Computed values

At the r2SCAN meta-GGA level, Li₃Co₄S₈ [P-3m1, trigonal] shows a volume per atom of 14.8 A^3/atom.
According to r2SCAN+U+rVV10, FeTcO₃ [Cc, monoclinic] has a volume per atom of 10.8 A^3/atom.
According to r2SCAN+U, Sr2CrSbO6 [C2/m] has a volume per atom of 12.2 A^3/atom.
At the r2SCAN+D4 level, Li₄SbS₂Br₃ [C2/m, monoclinic] shows a volume per atom of 20.8 A^3/atom.
At the r2SCAN+rVV10 level, BaSrI₄ [P2₁/m, monoclinic] shows a volume per atom of 40.1 A^3/atom.
At the r2SCAN+rVV10 level, Mn₂CrF₆ [P2₁, monoclinic] shows a volume per atom of 12.8 A^3/atom.
Experimentally, WSCl4 (P-1) has a volume of 26.27 Å³/atom (diffraction). At the GGA-PBE level, WSCl₄ (tungsten thiotetrachloride) [I4, tetragonal] shows a volume per atom of 39.2 A^3/atom.
Experiment gives ZnAs2 (P21/c) a volume of 23.29 Å³/atom (diffraction). At the r2SCAN+rVV10 level, ZnAs2 [I4122] shows a volume per atom of 21.1 A^3/atom.
According to r2SCAN meta-GGA, WRu3Ga2 [P-3m1] has a volume per atom of 14.0 A^3/atom.
At the HSE06 hybrid DFT level, zincblende beryllium sulphide shows a volume per atom of 14.3 A^3/atom.
According to r2SCAN meta-GGA, Re2Ni2Ir [Cmcm] has a volume per atom of 12.9 A^3/atom.
According to r2SCAN meta-GGA, Na₂Fe₂OSe₂ [I4/mmm, tetragonal] has a volume per atom of 17.4 A^3/atom.
At the GGA-PBE level, Cs2HgPb [Cmcm] shows a volume per atom of 50.4 A^3/atom.
According to GGA-PBE, NaBa₃N [P6₃/mmc, hexagonal] has a volume per atom of 43.4 A^3/atom.
At the r2SCAN meta-GGA level, YMnFeO4 [C2/m] shows a volume per atom of 12.7 A^3/atom.
According to r2SCAN+U, Na2Fe2MoO5 [P-1] has a volume per atom of 10.8 A^3/atom.
According to r2SCAN meta-GGA, Li₂C₂O₄ (lithium oxalate) [P-1, triclinic] has a volume per atom of 9.8 A^3/atom.
According to r2SCAN+U+rVV10, Zn₂MnI₆ [P2/c, monoclinic] has a volume per atom of 36.8 A^3/atom.
At the r2SCAN+D4 level, SiAsH₅ [Cmc2₁, orthorhombic] shows a volume per atom of 14.9 A^3/atom.
According to r2SCAN meta-GGA, Mn₄Pd₅Sn₄ [P-4m2, tetragonal] has a volume per atom of 18.8 A^3/atom.
At the r2SCAN meta-GGA level, Ni₃Zn₂Si [P-3m1, trigonal] shows a volume per atom of 11.3 A^3/atom.
At the r2SCAN meta-GGA level, LaAuCd₂ [Cmcm, orthorhombic] shows a volume per atom of 24.2 A^3/atom.
When BaS2 (C2/c) is measured, the volume is 29.04 Å³/atom (diffraction). At the HSE06+D3 level, BaS₂ (barium disulfide) [P6₃/mmc, hexagonal] shows a volume per atom of 32.7 A^3/atom.
At the r2SCAN+rVV10 level, CaFeO₂Br [P4mm, tetragonal] shows a volume per atom of 17.0 A^3/atom.